Simulation summary

When InP (F-43m) is measured, the band gap is 1.35 eV (cubic (-43m)). zinc-blende InP in F-43m was studied in HSE06 hybrid DFT, where its computed Eg equals 1.2 eV.

Within PET-OMat-S (machine-learned potential), NiPdGe2(100) surface in Pmn2_1 (3.5 Å film) is found to have a surface energy σ of 0.9 J/m².

Within DFT (PBE), a sheet of MoReS3Se in Pm (1 layer) is found to have a N(E) within ~0.2 eV of EF of 0.488 states/eV per atom.

A sheet of 2H-WSSe in P63mc (1 layer) was studied in PBE+D3(BJ) (remark: doubtful), where its electron effective mass equals 0.69 m_0.

GaInSc2N4 in Pmm2 was studied in r2SCAN meta-GGA (remark: doubtful), where its electron effective mass equals 0.54 m_0.

Within DFT (PBE), scandium monosulphide in R-3m (under +3% of biaxial strain in the (111) plane) is found to have an a of 3.803 Å and a unit cell dimension c of 8.771 Å.

Within DFT-LDA, a neutral Se vacancy (V_Se) (site 2 of 3) in WMo3S5Se3 in P3m1 (36-atom cell) is found to have a computed maximum gap around the Fermi energy of 0.203 eV and a computed energy gap between occupied and unoccupied states of 0.203 eV.

Experimentally, Ta2C (P-3m1) has a = 3.104, c = 4.939 Å (anti-CdI2 type, neutron powder diffraction). Within DFT (PBEsol), alpha-Ta2C in P-3m1 is found to have an a of 3.096 Å and a unit cell dimension c of 4.922 Å.

Within rigid-ion Morse (force field), ordered Mg0.6Zn0.4O(001) surface in Immm (15.1 Å film) is found to have a surface energy σ of 2.0 J/m².

Within DFT (PBE), the (100) surface of Ga5AsSb4 in I-4m2 (6.5 Å film) is found to have a surface energy σ of 0.5 J/m².

The (11-20) surface of Zn4S3Se in P3m1 (7.6 Å film) was studied in HSE06@PBE, where its computed minimum direct energy gap equals 3.740 eV.

CoTa2(101) surface in I4/mcm (5.8 Å film) was studied in DFT (PBE), where its workfunction equals 4.2 eV.

A neutral Te vacancy (site 1 of 4) in InGa3Te4 in P3m1 (32-atom cell) was studied in PBE+D3(BJ), where its average nearest-neighbor outward relaxation at the defect site equals -0.368 Å and its maximum host-atom displacement equals 0.382 Å.

Within r²SCAN+rVV10, Nb at the Ta position (Nb_Ta) (site 3 of 3) in Mo3WTa3 in R3m (under -2.25% of biaxial strain in the (0001) plane, 1 in 12) is found to have a N(E) within ~0.4 eV of EF of 0.471 states/eV per atom.

Al at the Ge position (Al_Ge) (site 1 of 3) in germanium carbide in C2 (1 in 15) was studied in DFT (PBE), where its a equals 4.200 Å, its b equals 20.45 Å, its unit cell dimension c equals 2.720 Å, its average of the 2 shortest interatomic distances from the doping site equals 1.978 Å and its ΔV/V (per-atom volumes) equals -1.510 %.

Measurements on Ga1.5Al0.5O3 (alloy, monoclinic beta, C2/m) find a band gap of 5.15 eV (film, XPS energy loss onset). Within DFT-LDA, ordered Ga1.5Al0.5O3 in R3 is found to have a computed maximum gap around the Fermi energy of 3.308 eV and a computed energy gap between occupied and unoccupied states of 3.308 eV.

MgHgSe2 in R3m was studied in HSE06@PBE, where its computed Eg equals 1.1 eV.

TlCsI2(10-10) surface in P-3m1 (13.5 Å film) was studied in DFT (PBE), where its computed Eg equals 2.9 eV.

The (110) surface of CuScSe2 in I-42d (6.0 Å film) was studied in DFT (PBEsol), where its CBM depth below vacuum equals 4.2 eV.

Within DFT (PBE), a sheet of HfTeS2 in P21/m (2 layers) is found to have a N(E) within ~0.2 eV of EF of 0.127 states/eV per atom.

Mn at the Ga position (Mn_Ga) in gallium monoarsenide in P3m1 (1 in 18) was studied in DFT (PBE), where its total magnetic moment per cell equals 4 Bohr magnetons and its highest spin magnetic moment among all atomic sites equals 3.638 Bohr magnetons.

Within DFT (PBEsol), bcc elemental iron(001) surface in Im-3m (8.4 Å film) is found to have a magnetic moment per atom of 2.5 μB per atom.

Tl4KCs3O4 in P1 was studied in r2SCAN meta-GGA, where its ⟨ε∞⟩ equals 4.554 and its polarization-averaged long-wavelength refractive index equals 2.134.

Within PBE+D3(BJ), P at the S position (P_S) (next to 3 Mo) in MoTiS4 in P-6m2 (1 in 16) is found to have an a of 3.232 Å, a unit cell dimension c of 11.64 Å, an average of the 3 shortest interatomic distances from the doping site of 2.426 Å and a ΔV/V (per-atom volumes) of -0.957 %.

AlGaSbAs in Cm was studied in SevenNet-0+D3(BJ) (machine-learned potential), where its shear modulus (VRH average) equals 19.86 GPa, its E_VRH equals 53.40 GPa, its max. Γ phonon freq. (computed cell) equals 306.7 cm^-1 and its mixing energy relative to GaAlSb2 and GaAlAs2 in the Cm structure equals 1.892 meV per atom.

A 2D slab of MoPBr in P6_3mc (3 layers) was studied in PBE+D3(BJ) (remark: doubtful), where its workfunction equals 5.6 eV.

Within PET-OMat-S (machine-learned potential), a neutral Na vacancy (site 2 of 2) in Na2Zn3Te4 in P-43m (36-atom cell, from the pure elements) is found to have an energy of formation of 1.5 eV.

LuNaO2(001) surface in I4_1/amd (5.0 Å film) was studied in DFT (PBE), where its film thickness (nucleus to nucleus) equals 3.049 Å.

Within DFT (PBE), Ti6CN5 in C2/m is found to have a N(E) within ~0.4 eV of EF of 0.375 states/eV per atom.

O at the N position (O_N) (site 2 of 2) in Hf3La2CN4 in R-3m (25% O) was studied in DFT (PBEsol), where its a equals 3.289 Å, its unit cell dimension c equals 43.25 Å, its average of the 3 shortest interatomic distances from the doping site equals 2.247 Å and its ΔV/V (per-atom volumes) equals -0.529 %.

Within DFT-LDA, molybdenum mononitride(110) surface in I4/mmm (4.0 Å film) is found to have a surface energy σ of 2.0 J/m².

Experiment gives Si (Fd-3m) a longitudinal speed of sound of 8.98 km/s (cubic, 0 K), a transverse speed of sound of 5.84 km/s (approximate, anisotropic) and a Debye temperature of 645 K (compiled low-temperature limit). diamond cubic elemental silicon was studied in DFT (PBEsol), where its longitudinal sound velocity vl (polycrystalline) equals 8.701 km s⁻¹, its transverse sound velocity vt of the polycrystalline aggregate equals 5.149 km s⁻¹ and its Debye temperature (elastic) equals 624.8 K.